Computed values

compound, symmetry, case, method, remark, result, experiment
Ti6GaPb, P-6m2, -, PBE, -, V/N 17.5 Å3/atom, -
Al3LaBa2O9, P-3m1, -, revPBE, doubtful: it includes the strain energy of another functional's geometry, formation energy per atom -2.66 eV/atom, -
WMo, Cmmm, at 6 GPa, MACE-MPA-0 (machine-learned potential), -, enthalpy relative to the CuPt-type phase -403.7 meV atom⁻¹, -
Cs4GaNbCl12, R-3m, -, PBE, -, computed band gap 0.73 eV, -
Ti3ScC4, Cmmm, -1.5% (010) biaxial strain, PBEsol, -, V/N 10.2 Å3/atom, -
AuRb3O2, R-3c, -, MACE-MPA-0+D3(BJ) (machine-learned potential), -, G_H 9.60 GPa; E_VRH 25.90 GPa; stiffness matrix element C11 35.54 GPa; stiffness matrix element C12 20.61 GPa; stiffness matrix element C13 21.71 GPa; stiffness matrix element C33 71.07 GPa, -
In3As2Sb, P3m1, -, PBEsol, -, bulk modulus K 50 GPa, -
VPbGe2, P4/mmm, -, optB86b-vdW, -, formation energy per atom 0.49 eV/atom, -
CdBrI, -, "2D sheet, in-plane ε_xx = ε_yy = -0.8%", PBE, -, energy relative to the unstrained structure 0.736 meV atom⁻¹; avg. in-plane σ_2D (tension > 0) -0.281 N/m, -
AlGa5P5As, Cm, -, PBE, doubtful, m_e* 0.23 m0, -
CrKP2O7, C2, -, PET-OMat-S (machine-learned potential), -, bulk modulus K 40 GPa, -
ZnHgSSe, R3m, -, PBE, -, G_H 20.37 GPa; E_VRH 54.19 GPa; stiffness matrix element C11 83.56 GPa; stiffness matrix element C12 38.26 GPa; stiffness matrix element C13 34.79 GPa, -
hcp copper, P63/mmc, "+2% biaxial strain in (0001), no Poisson relaxation", PBE, doubtful, energy relative to the unstrained structure 9.499 meV atom⁻¹, -
fluorite HfH2, Fm-3m, -, r2SCAN, "doubtful: the average over energy may be far from the value at the Fermi level itself, and can even change the other way", average DOS within approximately ±0.2 eV of the Fermi level 0.385 states/eV per atom, -
NiBaC2O6, C2/m, -, PBE+U, -, "lattice constant a 8.746 Å; b-axis length 5.051 Å; unit cell dimension c 6.343 Å; ∠(a, c) of the conventional cell 117.2 degrees", -
anatase titania, -, -, GW (G0W0@PBE), -, computed minimum vertical band gap 4.016 eV, smallest direct gap 3.5 eV (anatase)
RuCo2PtSi8, Pmmm, -, MACE-MPA-0 (machine-learned potential), -, formation energy per atom -0.43 eV/atom, -
Fe2BaS4, P6322, -, PBEsol, -, V/N 24.2 Å3/atom, -
ScBa2BiO6, Fm-3m, P4/mmm order with 100% unlike pairs, MACE-MPA-0 (machine-learned potential), -, aggregate shear-wave velocity V_S 3.300 km/s; Debye temperature from elastic constants 438.9 K, -
Sn2HfSiO8, Cmm2, -2.25% axial strain in the [010] direction, PBEsol, -, lattice constant a 6.542 Å; b-axis length 6.422 Å; unit cell dimension c 6.215 Å; mass density 7.276 g/cm3; average nearest-neighbor distance 1.899 Å; smallest first-neighbour distance of silicon 1.800 Å, -
In4Cu7Au, P-3m1, -, AM05, -, formation energy per atom 0.03 eV/atom, -
rock-salt TlCl, Fm-3m, -, PBE, without LO-TO splitting, maximum zone-center phonon frequency (no LO-TO splitting) 66 cm^-1, TlCl (Pm-3m): zone-centre TO phonon 60.4 cm⁻¹ (low temperature)
Ti3HfSi4, Pmmm, under 7.5 GPa, PBEsol, -, average DOS within approximately ±0.2 eV of the Fermi level 0.481 states/eV per atom, -
wurtzite copper(I) hydride, -, -, PBE+D3(BJ), -, V/N 7.7 Å3/atom, volume 8.36 Å³/atom (diffraction)